Calculated properties

* Sc4AsTe3Se (space group Cm): WC (remark: doubtful: it includes the strain energy of another functional's geometry) energy of mixing ΔE_mix (reference states: Sc4AsSe4 and Sc4AsTe4, both in space group I4/m) 19.09 meV/atom
* Cr2CoB2 (space group P4/mbm), (101) surface, 7.8 Å film: DFT (r2SCAN) magnetization M 1.00 Bohr magnetons per atom
* WZrC2 (space group P3): DFT (PBEsol) mean density of states in a window of roughly ±0.4 eV centred on E_F 0.417 states/eV per atom
* Ag2GeS2Te(010) surface (space group Imm2), 17.8-Å-thick slab: PBEsol+D3(BJ) E_vac − E_VBM 5.03 eV
* Pt4Sc5Mg(101) surface (space group P4/mmm), 9.8-Å-thick slab: r2SCAN+SOC (remark: doubtful: it includes the strain energy of another functional's geometry) surface formation energy 1.69 J m-2
* Hf2CSi (space group P63/mmc), neutral Hf vacancy, 32-atom cell: DFT (PBEsol) average outward movement of the atoms coordinating the defect site 0.096 angstrom, maximum displacement of a host atom from its unrelaxed position 0.198 angstrom
* Ni4Sr4Sb3AsN2 (space group P1): DFT (PBEsol) ΔH_f -0.65 eV/atom
* MoTaN (space group P4/nmm), Pt on the Mo site, site fraction 1/8: DFT (PBEsol) mean density of states in a window of roughly ±0.4 eV centred on E_F 0.370 states/eV per atom
* Hf2ZrSnS8 (space group C2/m), sheet, 3 layers: BEEF-vdW directional harmonic mean hole mass ⟨1/m_h*⟩⁻¹ 2.653 m_0
* wurtzite GaN (space group P63mc): HSE03 computed maximum gap around the Fermi energy 2.980 eV, computed energy gap between occupied and unoccupied states 2.980 eV; vs measured: band gap 3.4 eV (2H)
* CoBaO2 (space group P3121): hybrid DFT (HSE06) lattice parameter a 5.889 angstrom, cell length c 6.728 angstrom, density ρ 5.626 g cm⁻³, average nearest-neighbor distance 2.117 angstrom, shortest nearest-neighbor distance 1.937 angstrom; vs measured: a = 5.85, c = 6.73 Å (diffraction)
* TlNa2PS4(100) surface (space group I-42m), 14.1-Å-thick slab: SOGGA (remark: doubtful: it includes the strain energy of another functional's geometry) surface formation energy 0.25 J m-2